crystal	space group	method	result	experimental value
CsTi$_3$Te$_3$	P6$_3$/m	r²SCAN+rVV10, from the Fermi surface	mean plasma frequency 1.19 eV	-
TlBiSe$_2$	Fd-3m	r²SCAN+rVV10	compression modulus 46 GPa	TlBiSe2 (R-3m): bulk modulus 35.1 GPa (powder, equation of state under pressure)